Ca7Pt24GeO48 (Cmm2) by HSE06 -> volume 11.7 Å³ per atom
rhombohedral Ag6Pd (R-3m, #166) by r²SCAN -> volume 17.0 Å³ per atom
orthorhombic CoCaC2 (Amm2, #38) by r²SCAN -> volume 12.4 Å³ per atom
monoclinic Nb2O13Se4 (Pc, #7) by r2SCAN+rVV10 -> volume 14.1 Å³ per atom
monoclinic GaNi2S3 (Cc, #9) by r²SCAN -> volume 17.7 Å³ per atom
trigonal In2AuPd (P-3m1, #164) by r²SCAN -> volume 21.3 Å³ per atom
orthorhombic La5Ge2Bi2 (Cmce, #64) by r2SCAN+rVV10 -> volume 32.1 Å³ per atom
tetragonal Zn2Mg4Ca (P42/mnm, #136) by r2SCAN+rVV10 -> volume 22.1 Å³ per atom
Sm4Mg3Al (R-3m) by r²SCAN -> volume 27.5 Å³ per atom
orthorhombic Cu4Hf3Si4 (Immm, #71) by r²SCAN -> volume 14.5 Å³ per atom
tetragonal Rh4NaGe6 (I-42m, #121) by r²SCAN -> volume 17.3 Å³ per atom
Pt18Sn12Sb24F (P1), no spin by r²SCAN -> volume 23.4 Å³ per atom
orthorhombic Sc2Ge (Pnma, #62) by r2SCAN+rVV10 -> volume 19.9 Å³ per atom
AlMo2C MAX phase by r²SCAN -> volume 13.2 Å³ per atom
monoclinic TiS3 (titanium trisulphide) (P21/m, #11), without spin polarization by r2SCAN+rVV10 -> volume 18.6 Å³ per atom [measured: TiS3 (P21/m): volume = 18.12 Å³/atom (293 K, diffraction)]
trigonal Zn3CdO4 (P3m1, #156) by r²SCAN -> volume 12.8 Å³ per atom
Ti2Ge (P63/mmc) by r2SCAN+rVV10 -> volume 15.5 Å³ per atom
orthorhombic Au4La3Li4 (Immm, #71) by r²SCAN -> volume 22.4 Å³ per atom
monoclinic AlPt3Fe2 (C2/m, #12) by r²SCAN -> volume 14.0 Å³ per atom
pyrochlore lutetium dititanate by HSEsol -> volume 11.1 Å³ per atom
tetragonal Ni5Co2Li (P4/mmm, #123) by r²SCAN -> volume 10.6 Å³ per atom
Ta4MoAs4 (I4/m) by r²SCAN -> volume 18.2 Å³ per atom
orthorhombic Rh5Ge3 (Pbam, #55) by r²SCAN -> volume 14.2 Å³ per atom
orthorhombic Pd4KSe2 (Cmmm, #65) by r²SCAN -> volume 20.5 Å³ per atom